trigonal Ba3HgTa2O9 (P-3m1); an optimally tuned hybrid with spin-orbit coupling; computed electronic band gap: 5.06 eV
LiMnS2 (Pnnm); hybrid DFT (HSE06); computed electronic band gap: 1.51 eV
cubic Ra3SiO5 (P-43m); hybrid DFT (HSE06); computed electronic band gap: 3.66 eV
monoclinic SiO(SO4) (C2/c); DFT (PBE); computed electronic band gap: 4.90 eV
rhombohedral Rb2KInF6 (R3); hybrid DFT (HSE06); computed electronic band gap: 7.44 eV
LiCuP2N4 (I-4); DFT (r2SCAN); computed electronic band gap: 2.08 eV
triclinic Na5LiSi2O7 (P1); hybrid DFT (HSE06); computed electronic band gap: 5.34 eV
tetragonal HfONH (P-42_1m); hybrid DFT (HSE06); computed electronic band gap: 4.67 eV
orthorhombic CsMgIrF6 (Imma); hybrid DFT (HSE06); computed electronic band gap: 3.77 eV
BaCaSb (P-62m); hybrid DFT (HSE06); computed electronic band gap: 0.00 eV
tetragonal V4C2N (P4_122); DFT (r2SCAN); computed electronic band gap: 0.00 eV
Na7(CO3)2F3 (P-6); DD-r2SCANH; computed electronic band gap: 8.91 eV
Li4HgS3 (P4/mmm); TASK; computed electronic band gap: 3.43 eV
TlPbCuO2 (P-1); hybrid DFT (HSE06); computed electronic band gap: 0.97 eV
monoclinic Bi2IBr (C2/m); hybrid DFT (HSE06); computed electronic band gap: 1.05 eV; vs measured: BiBr0.5I0.5 (alloy, C2/m): band gap = 0.1 eV (77 K, laser ARPES on cleaved)
rhombohedral TlPbF3 (R-3c); r2SCAN+rVV10; computed electronic band gap: 2.72 eV
tetragonal CaCuN (P4_2/mmc); DFT (r2SCAN); computed electronic band gap: 0.48 eV
orthorhombic MnZn2As2 (Pmmn); hybrid DFT (HSE06); computed electronic band gap: 0.97 eV
tetragonal Sr2ZnO2Cl2 (I4/mmm); hybrid DFT (HSE06); computed electronic band gap: 3.43 eV; vs measured: band gap = 3.66 eV (powder, 295 K, diffuse reflectance)
cubic TlAgF2 (Fm-3m); hybrid DFT (HSE06); computed electronic band gap: 3.10 eV
hexagonal UNi3Al2 (P6/mmm), nonmagnetic calculation; DFT (r2SCAN); computed electronic band gap: 0.00 eV
orthorhombic LiSr2AuP2 (Pmma); hybrid DFT (HSE06); computed electronic band gap: 0.74 eV
TiAs2Se5 (C2); hybrid DFT (HSE06); computed electronic band gap: 0.50 eV
rhombohedral YAl(BO3)2 (R-3); DFT (r2SCAN); computed electronic band gap: 6.14 eV